{"formula": "FePtMn2", "sg": "F-43m", "xc": "MACE-MPA-0 (machine-learned potential)", "ΔHf [eV atom⁻¹]": -0.06}
{"formula": "WC-type MoN", "sg": "P-6m2", "case": "-1.5% biaxial strain in the (0001) plane", "xc": "PET-OMat-S (machine-learned potential)", "total energy per atom referenced to zero strain [meV per atom]": 8.002, "average in-plane stress (σxx + σyy)/2 (tensile > 0) [GPa]": -8.501}
{"formula": "ordered In2Si0.5Ge1.5O7", "sg": "R-3m", "case": "-2% uniaxial strain along [1-100]", "xc": "GGA-PBE", "conduction-band effective mass [mₑ]": 0.20}
{"formula": "Ti2N2O", "sg": "Cmc21", "xc": "GGA-PBEsol", "bulk elastic modulus [GPa]": 104}
{"formula": "ordered AgTa0.5Nb0.5O3", "sg": "R-3", "xc": "GGA-PBEsol", "calculated smallest direct gap [eV]": 1.504}
{"formula": "TiTa", "sg": "Cmmm", "case": "-2.4% uniaxial strain along [100], other dimensions held", "xc": "PET-OMAD-S (machine-learned potential)", "lowest zone-center optical phonon frequency (negative if imaginary) [1/cm]": 29.82}
{"formula": "ordered PdTe0.5Se1.5", "sg": "P21", "case": "-2.25% biaxial strain in the (010) plane", "xc": "MS2", "density of states within about 0.4 eV of the Fermi energy [states/eV per atom]": 0.539}
{"formula": "Ge2BiSb3Te8", "sg": "R3m", "xc": "rev-vdW-DF2", "cell length a [Å]": 4.300, "lattice constant c [Å]": 82.67, "theoretical density [g/cm³]": 6.548, "average nearest-neighbor distance [Å]": 3.007, "shortest bond length from Te to its first coordination sphere [Å]": 2.857, "maximum first-shell bond length around tellurium [Å]": 3.265}
{"formula": "alpha-Ga4GeO8", "sg": "C2/m", "case": "+1% biaxial strain in the (010) plane", "xc": "GFN1-xTB (tight binding)", "total energy per atom referenced to zero strain [meV per atom]": 1.213, "average in-plane stress (σxx + σyy)/2 (tensile > 0) [GPa]": 1.709}
{"formula": "MnCoNi", "sg": "P3m1", "xc": "GGA-PBEsol", "remark": "doubtful", "ΔHf [eV atom⁻¹]": 0.04}
{"formula": "ZnS", "sg": "P3m1", "case": "-3.6% biaxial strain in the (0001) plane", "xc": "Stillinger-Weber (force field)", "total energy per atom referenced to zero strain [meV per atom]": 27.52, "average in-plane stress (σxx + σyy)/2 (tensile > 0) [GPa]": -7.921}
{"formula": "KSrZrNbO6", "sg": "P4/nmm", "case": "+2.25% biaxial strain in the (001) plane", "xc": "r²SCAN", "remark": "doubtful", "conduction-band effective mass [mₑ]": 0.48}
{"formula": "CuCo2Ni", "sg": "P3m1", "case": "on the lattice of IrCo2Ni", "xc": "GGA-PBEsol", "average band velocity magnitude at EF [10⁵ m/s]": 3.363, "maximum site-projected spin moment [Bohr magnetons]": 1.804}
{"formula": "Ti2NbN3", "sg": "I4/mmm", "xc": "LAK", "density of states within about 0.2 eV of the Fermi energy [states/eV per atom]": 0.424}
{"formula": "Na2CuF4", "sg": "P21/c", "experiment": "volume = 12.26 Å³/atom (diffraction)", "xc": "GGA-PBE", "cell volume per atom [A^3/atom]": 13.0}
{"formula": "Fe3Se4", "sg": "C2/m", "experiment": "ordered moment = 2.27 μB (monoclinic, pseudo NiAs type, powder, for Fe, 4.2 K, Fe(2) site, 4(i), neutron diffraction)", "xc": "r²SCAN", "density of states within about 0.2 eV of the Fermi energy [states/eV per atom]": 0.543, "DOS spin polarization near EF [%]": -26.70, "maximum site-projected spin moment [Bohr magnetons]": 1.872}